Within r2SCAN, WCo₃N₅ (Cm) is found to have a V/N of 10 A^3/atom.

Within r2SCAN+rVV10, SmRb₃Sb₂ (Ibam) is found to have a V/N of 47 A^3/atom.

Within r2SCAN, Ruddlesden–Popper Ru₂Sr₃O₇ (Ccce) is found to have a V/N of 13 A^3/atom. Measurements on Ru2Sr3O7 (I4/mmm) find a volume of 12.96 Å³/atom (diffraction).

Within r2SCAN+rVV10, P₂Se₅ (P1̄) (NM calculation) is found to have a V/N of 28 A^3/atom. Measurements on P2Se5 (P21/c) find a volume of 26.97 Å³/atom (295 K, diffraction).

PaHfW (P3m1) was studied in r2SCAN, where its V/N equals 20 A^3/atom.

Within r2SCAN+rVV10, MnHgTe (P4/nmm) is found to have a V/N of 29 A^3/atom.

Within r2SCAN, HfZn3 (P63/mmc) is found to have a V/N of 16 A^3/atom.

Within r2SCAN, Ta₄Os₁₄Th₁₁B₂O₂₀ (P4/mmm) is found to have a V/N of 15 A^3/atom.